| crystal | space group | system | measured | method | remark | result |
|---|---|---|---|---|---|---|
| CsSnSe3(100) | #2 | 11.8-Å-thick slab | - | DFT (PBEsol) | - | calculated Eg (direct) 1.272 eV |
| Ca2MgPAs | Cmc21 | - | - | HISS | - | calculated Eg (direct) 2.592 eV |
| BaAs3 | #14 | - | - | hybrid DFT (HSE06) | - | calculated Eg (direct) 1.842 eV |
| HCdOF | - | (010)-oriented film, ≈11-Å-thick layer, indices in the ordered crystal's lattice basis | - | N12-SX | - | calculated Eg (direct) 3.944 eV |
| ordered Ga0.5Al1.5NP(11-20) | #156 | 5.2-Å-thick slab | - | HISS | - | calculated Eg (direct) 2.719 eV |
| YAsO(100) | #44 | 3.9-Å-thick slab | - | hybrid DFT (HSE06) | - | calculated Eg (direct) 1.113 eV |
| In2GaAsSb2(100) | #119 | 6.6-Å-thick slab | - | DFT (PBEsol) | doubtful: the gap is so narrow that the bands may be crossed or inverted | calculated Eg (direct) 0.470 eV |
| ordered InSe0.5S0.5(100) | #31 | 10.1-Å-thick slab | - | hybrid DFT (HSE06) | - | calculated Eg (direct) 1.959 eV |
| ordered GaP0.4As0.2Sb0.4 | #44 | - | - | HISS | - | calculated Eg (direct) 1.235 eV; hole effective mass (harmonic mean over directions) 0.160 mₑ |
| alpha-UO3 | P-3m1 | (10-10) surface, 19.5 Å film | bulk UO3 (P21): band gap = 2.17 eV (experimental value quoted from Idriss) | HISS+SOC | - | calculated Eg (direct) 3.514 eV |
| ordered MoS1.25Se0.5Te0.25 | #6 | - | - | HISS | - | calculated Eg (direct) 2.058 eV; hole effective mass (harmonic mean over directions) 0.829 mₑ |
| ordered Sr0.8Ca0.2S(100) | #139 | 8.4-Å-thick slab | - | BLYP | - | calculated Eg (direct) 2.186 eV |
| CsZnInP2 | C2/m | (010) surface, 8.3 Å film | - | hybrid DFT (HSE06) | - | calculated Eg (direct) 1.316 eV |
| Cs2PdS2 | Cmc21 | (100) surface, 3.7 Å film | - | hybrid DFT (HSE06) | - | calculated Eg (direct) 1.692 eV |
| K2PbSeTe(010) | #11 | 6.8-Å-thick slab | - | hybrid DFT (HSE06) | - | calculated Eg (direct) 2.548 eV |
| AgAsO3(10-11) | #148 | 12.4-Å-thick slab | - | hybrid DFT (HSE06) | - | calculated Eg (direct) 2.510 eV |
| PbS(11-20) | #194 | 8.1-Å-thick slab | bulk PbS (rocksalt, Fm-3m): smallest direct gap = 0.41 eV (300 K, direct) | hybrid DFT (HSE06) | - | calculated Eg (direct) 1.694 eV |
| In2GaP2Sb(010) | #8 | 4.2-Å-thick slab | - | hybrid DFT (HSE06) | - | calculated Eg (direct) 2.244 eV |
| ordered In0.2Al0.8As0.6Sb0.4(100) | #5 | 4.7-Å-thick slab | - | HSEsol | - | calculated Eg (direct) 0.616 eV |
| ThNF | #166 | - | band gap = 3.0 eV (approximate experimental value) | hybrid DFT (HSE06) | - | calculated Eg (direct) 3.272 eV |
| Ga2BAs3 | I-4m2 | - | - | HISS | - | calculated Eg (direct) 1.634 eV |
| CuGeAsS | R3m | (11-20) surface, 3.8 Å film | - | hybrid DFT (HSE06) | - | calculated Eg (direct) 1.804 eV |
| ScZrTaO6 | P42nm | - | - | HISS+SOC | - | calculated Eg (direct) 5.868 eV; hole effective mass (harmonic mean over directions) 1.797 mₑ |
| CaYAgS3 | P21/m | - | - | hybrid DFT (HSE06) | - | calculated Eg (direct) 2.031 eV |
| MgMoO4 | C2/c | - | MgMoO4 (C2/m): band gap = 4.97 eV (single crystal, optical absorption edge) | HISS | - | calculated Eg (direct) 5.423 eV |
| Sc4GeO8 | #12 | - | - | hybrid DFT (HSE06) | - | calculated Eg (direct) 5.428 eV |
| Ba4GeBr4(010) | #12 | 9.5-Å-thick slab | - | HISS+SOC | - | calculated Eg (direct) 0.813 eV |
| SrTl2O2 | #166 | - | - | HSE06+D3 | - | calculated Eg (direct) 2.632 eV |
| K2MgGeS4(100) | #121 | 3.8-Å-thick slab | - | DFT (PBEsol) | - | calculated Eg (direct) 2.745 eV |
| ordered Sc0.2In0.6Ga0.2N(100) | #44 | 3.4-Å-thick slab | - | hybrid DFT (HSE06) | doubtful: the cells may differ in a second way, such as a distortion that only some of them made, so their differences needn't come from the stated change | calculated Eg (direct) 2.046 eV |
| ordered Zr0.5Ti0.5O2(100) | #113 | 11.8-Å-thick slab | bulk Zr0.5Ti0.5O2 (alloy, Pbcn): band gap = 3.65 eV (diffuse reflectance at room temperature) | hybrid DFT (HSE06) | - | calculated Eg (direct) 4.262 eV |
| RaAs2O6(10-11) | #162 | 10.4-Å-thick slab | - | hybrid DFT (HSE06) | - | calculated Eg (direct) 4.848 eV |